AgY (#63) by WC → V/N 23.4 Å3/atom [observed: AgY (Pm-3m): volume = 23.52 Å³/atom (diffraction)]
Zn17Y2 (#166), +2.4% biaxial strain in the (0001) plane by BEEF-vdW → V/N 17.1 Å3/atom [observed: unstrained Zn17Y2 (R-3m): volume = 16.07 Å³/atom (diffraction)]